MACE-MPA-0+D3(BJ) (machine-learned potential) gives tetragonal As3S3O2 (space group I4/mmm) a V/N of 16 Å³ per atom.

PET-OMat-S (machine-learned potential) gives monoclinic MnCr3Al2B4 (space group Cm) a V/N of 9 Å³ per atom.

In experiments on unstrained BiFeO3 (R3c), the volume is 12.40 Å³/atom (10 K, diffraction). PBEsol0 predicts that rhombohedral bismuth ferrite (space group R3c) (-3% isotropic strain within the (0001) plane) has a V/N of 12 Å³ per atom.

r2SCAN gives orthorhombic Hf3Zr (space group Cmmm) a V/N of 23 Å³ per atom.